Calculated properties

compound; space group; system; functional; remark; result; expt.
Hf(TeO3)F2; P-1, no. 2; -; r2SCAN+D4; -; "theoretical density 7.55 g/cm3; energy relative to competing phases 11 meV/atom"; -
Lu3BBi; Pm-3m, no. 221; -; r²SCAN; -; magnetic moment per atom 0.0 μB/atom; -
pre-perovskite PbTiO3; I4/m; -; an optimally tuned hybrid (PBE-based, with a spin-orbit correction); -; computed band gap indirectness (E_dir − Eg) from the optimally tuned hybrid 0.00 eV; -
alpha-lead difluoride; -; gap: HSE06, wavelength: 589, thickness: 500; PBE with spin-orbit coupling, by independent particles and with the shift to HSE06's gap, where absorption reaches 1 per μm; by direct transitions alone, 0.32 eV above the indirect gap; absorption onset (α = 1 μm⁻¹) with SOC 5.52 eV; -
YScS3; Pnma; -; r²SCAN; -; "shear elastic modulus 38.8 GPa; tensile modulus 100 GPa"; -
tetragonal LaVO4; I41/amd; -; r²SCAN; -; bulk modulus B0 115 GPa; LaVO4 (I41/amd): bulk modulus 93 GPa (nanostructure, high-pressure XRD)
mercury(II) iodide (HgI2); Pnma, no. 62; -; r2SCAN+D4; -; ΔEf -0.3 eV/atom; HgI2 (α (red, tetragonal), P42/nmc): formation enthalpy -105.4 kJ/mol (298.15 K)
Cu2MgTiO4; P2/m, no. 10; spin polarisation off; r²SCAN; -; "theoretical density 4.84 g/cm3; atomisation energy per atom 5.38 eV/atom"; -